DFT results

As₂SSe₂ [R3̄m], -2.25% biaxial strain parallel to (0001)
functional: r2SCAN+D3(BJ)
volume: 21.4 Å³/atom

InBiO₄ [Cmmm], -1.5% biaxial strain parallel to (001)
functional: SevenNet-l3i5 (machine-learned potential)
lowest optical phonon at the zone centre (negative if imaginary): 60.93 cm⁻¹

AgPd2Pt5 [Amm2]
functional: EAM (force field)
transverse speed of sound in a polycrystal: 1.831 km/s
elastic Debye temperature: 249.5 K

Mg₂HgZn₂O₅ [R3m], at a pressure of 3 GPa
functional: DFT (PBEsol)
lowest optical phonon at the zone centre (negative if imaginary): 17.08 cm⁻¹

ScIr2RhB2 [Cmmm]
functional: DFT (PBEsol)
elastic Debye temperature: 444.1 K

CsSnF₂Br [Cm], uniaxial strain ε = -1.5% along [010]
functional: DFT (PBEsol)
volume: 29.4 Å³/atom

VNO₂F₆ [Cmmm]
functional: DSH
calculated band gap: 8.24 eV

CoIr₅Ni₃ [P31m]
functional: PBEsol+SOC
remark: doubtful: it includes the strain energy of another functional's geometry
energy of mixing from Ir2Ni and Co2Ni in the P-3m1 structure: 15.32 meV/atom

ZnCdI₄ [P222₁], constrained to the ZnCdAt₄ lattice
functional: DD-RSH-CAM
calculated smallest direct gap: 4.691 eV

NbFeIr₆ [P6̄m2]
functional: r2SCAN+SOC
remark: not the ground state
magnetic moment: 0.42 μB/atom

K4InI3Br2 [C2/m]
functional: HSE06 hybrid DFT
remark: doubtful: it includes the strain energy of another functional's geometry
energy of mixing from K4InBr5 and K4InI5 in the I4/m structure: 7.017 meV/atom

Ti₂CdCl₄ [C2/m], at a pressure of 2 GPa
functional: rVV10
volume: 22.7 Å³/atom

HfZrO₄ [Cmmm]
functional: MS-B86bl
volume: 12.8 Å³/atom

Zn₂Cd₂STe₃ [C2]
functional: HSE06 hybrid DFT
hole mass (harmonic mean over directions): 0.268 m_e
shear modulus (Hill average): 20.24 GPa
Young's modulus (Hill average): 53.24 GPa
highest zone-centre vibration of the computed cell: 277.6 cm⁻¹
energy of mixing from Zn4STe3 and Cd4STe3 in the I-42m structure: 3.631 meV/atom
Poisson's ratio (Hill average): 0.315

YAg [Pm3̄m]
functional: DFT (PBEsol)
volume: 23.0 Å³/atom
experimental value: volume = 23.52 Å³/atom (diffraction)

SrCaY₄Ag₄Au₂ [Imm2]
functional: r2SCAN meta-GGA
formation energy: -0.51 eV/atom

Heusler TiFe2Sn [Fm-3m], +1.8% shear strain between [001] and [110]
functional: MACE-MPA-0 (machine-learned potential)
lowest optical phonon at the zone centre (negative if imaginary): 223.6 cm⁻¹

KSnAs [P3m1]
functional: PET-MAD-S 1.6 (machine-learned potential)
lowest optical phonon at the zone centre (negative if imaginary): 89.36 cm⁻¹
mean lattice thermal conductivity at 300 K: 2.913 W/(m K)
lattice thermal conductivity across the c axis at 300 K: 3.391 W/(m K)
lattice thermal conductivity along the c axis at 300 K: 1.956 W/(m K)
mean lattice thermal conductivity at 300 K with a single isotope of each element: 2.946 W/(m K)

CaCd₂ZnS₄ [R3m]
functional: DFT (PBEsol)
remark: without LO-TO splitting
highest zone-center phonon: 340 cm-1

Li₂H₄O₂BrI [Pmm2]
functional: r2SCAN meta-GGA
lattice constant a: 4.211 Å
lattice constant b: 6.192 Å
lattice constant c: 5.460 Å
density: 2.995 g/cm³
mean distance to the nearest neighbour: 1.501 Å
shortest distance from Li to its first shell of neighbours: 2.032 Å

thortveitite-type Sc₂Ge₂O₇
functional: B3LYP+SOC
calculated smallest direct gap: 6.670 eV

Ba₃La [Cmmm]
functional: HSE06 hybrid DFT
calculated band gap: 0.00 eV

BaSi₂ [P6/mmm], uniaxial strain ε = +0.5% along [112̄0]
functional: r2SCAN meta-GGA
lattice constant a: 4.110 Å
lattice constant c: 5.115 Å
density: 4.274 g/cm³
mean distance to the nearest neighbour: 2.746 Å
shortest distance from Si to its first shell of neighbours: 2.378 Å
longest distance from Si to its first shell of neighbours: 2.379 Å
experimental value: unstrained BaSi2 (P6/mmm): a = 4.39, c = 4.83 Å (diffraction); unstrained BaSi2 (orthorhombic BaSi2 type, Pnma): density = 3.54 g/cm³

VGe [P213], on the lattice of TaGe
functional: r2SCAN meta-GGA
density of states within about 0.2 eV of the Fermi level: 0.613 states/eV per atom

Al₃GaN₂As₂ [Amm2]
functional: PBEsol+D3(BJ)
density of states within about 0.4 eV of the Fermi level: 0.173 states/eV per atom

LaSc₃GaN₅ [R3m], constrained to the YSc₃GaN₅ lattice
functional: HSE06 hybrid DFT
calculated band gap: 0.70 eV

Ce₃GaN [Pm3̄m]
functional: DFT (PBEsol)
density: 7.746 g/cm³
mean distance to the nearest neighbour: 2.579 Å
lattice constant a: 4.763 Å
mean distance from the Ga site to its 12 nearest neighbours: 3.368 Å
experimental value: a = 4.982 Å (X-ray powder diffraction)

Sr₂La₂Ag₂SeS₅ [Cm]
functional: r2SCAN meta-GGA
mean electronic relative permittivity: 6.045
long-wavelength refractive index (mean over directions): 2.459

Ca₃Sc₂O₆ [I4/mmm]
functional: rigid-ion Morse (force field)
volume: 14.1 Å³/atom

A15 Nb₃Sn, uniaxial strain ε = +1% along [111]
functional: MACE-MPA-0 (machine-learned potential)
energy relative to the unstrained cell: 1.015 meV/atom
uniaxial stress, positive in tension: 1.736 GPa

CsPbBr₃ [R3̄c]
functional: HSE06 hybrid DFT
remark: without LO-TO splitting
highest zone-center phonon: 154 cm-1

CdMg₃STe₃ [R3m]
functional: r2SCAN+rVV10
volume: 30.7 Å³/atom